PBEsol+DMFT run on MnCo2Ge (Fm-3m), +3% biaxial strain in the (001) plane, other dimensions held finished: calculated band gap = 0.00 eV [experiment: unstrained MnCo2Ge (L21 Heusler, Fm-3m): band gap 0 eV (metallic, no gap)]
SCAN run on triclinic C4H20Al4Cl2P2O6 (P-1, No. 2) finished: calculated band gap = 2.46 eV
DD-r2SCANH run on orthorhombic SiBr3At (Pmn21, No. 31) finished: calculated band gap = 5.62 eV
DFT-r2SCAN run on Pd3InSn2 (P-6m2), at 1 GPa finished: calculated band gap = 0.00 eV